COS (carbon oxysulfide) (R3m, #160), at 1.5 GPa / r²SCAN-L / conduction-band effective mass: 1.67 m_e
SrGe2Te3 (Immm, #71) / DFT (LDA) (remark: doubtful) / conduction-band effective mass: 0.12 m_e
ordered MoS0.5Se0.5Te (R3m, #160) / rVV10 / conduction-band effective mass: 0.95 m_e
Ba2ScAl3O8 (P3, #143) / DFT-PBEsol / conduction-band effective mass: 0.45 m_e
CsRbAgAs (P21/m, #11), on the lattice of CsRbAgSb / hybrid DFT (HSE06) / conduction-band effective mass: 0.23 m_e
ZnInGaO4 (IGZO) (Imma, #74) / DFT-PBEsol / conduction-band effective mass: 0.20 m_e [expt.: ZnInGaO4 (R-3m): electron mass 0.2 m_e (Seebeck coefficient against carrier density)]
ordered Rb0.5K2.5P (P3m1, #156) / HSEsol / conduction-band effective mass: 0.18 m_e
PtN2O2 (R-3m) / revTPSS / conduction-band effective mass: 2.81 m_e
Ba3RhC3N3 (P63/m, #176), at 6 GPa / DFT (r2SCAN) / conduction-band effective mass: 0.70 m_e
P (R-3m) / HSE06+D3 / conduction-band effective mass: 0.51 m_e [expt.: P (black phosphorus, Cmce): electron mass 0.362 m_e (single crystal, cyclotron mass, field perpendicular to ab plane, 1.3-3.2 meV, cyclotron resonance)]
Ag4CuAuNb2Te8 (I-4m2, #119) / DFT (r2SCAN) (remark: doubtful) / conduction-band effective mass: 1.10 m_e
SrTa2O6 (strontium metatantalate) (C2/m, #12), +1% biaxial strain in the (100) plane / DFT (r2SCAN) / conduction-band effective mass: 1.16 m_e
Sr2LiAgP2 (Pmm2, #25) / HISS+SOC (remark: doubtful) / conduction-band effective mass: 0.67 m_e
scheelite-type calcium molybdenum oxide (I41/a, #88) / SCAN / conduction-band effective mass: 2.65 m_e
MgIn2SiN4 (I-42m, #121), +2.4% biaxial strain in the (001) plane, other dimensions held / hybrid DFT (HSE06) / conduction-band effective mass: 0.21 m_e
ordered MgSe0.125Te0.875 (Pmm2, #25) / DFT (LDA) / conduction-band effective mass: 0.18 m_e
wurtzite magnesium telluride (P63mc, #186) / HSE03 / conduction-band effective mass: 0.18 m_e
ordered Ba0.5Sr0.5PF5 (Imm2, #44) / DFT-PBEsol (remark: doubtful: it relaxed to a cell whose proportions differ from the given one's by over 8%) / conduction-band effective mass: 1.85 m_e
NaMoIn2F6 (Fm-3m, #225) / mBJ / conduction-band effective mass: 0.54 m_e
Ag2ZnSiSe2Te2 (C2, #5), -2% uniaxial strain along [100] / DFT (r2SCAN) / conduction-band effective mass: 0.11 m_e
BaSi7P10 (P1, #1), +1.6% biaxial strain in the (001) plane / DFT-PBEsol (remark: doubtful) / conduction-band effective mass: 0.34 m_e
LiLu2NbO6 (P21/c, #14), -0.8% biaxial strain in the (010) plane / DFT-PBEsol / conduction-band effective mass: 1.17 m_e
Na4GaBr5 (C2/m) / DFT-PBEsol / conduction-band effective mass: 0.70 m_e
ordered BaI1.5Br0.5 (P-3m1, #164) / optB88-vdW / conduction-band effective mass: 0.36 m_e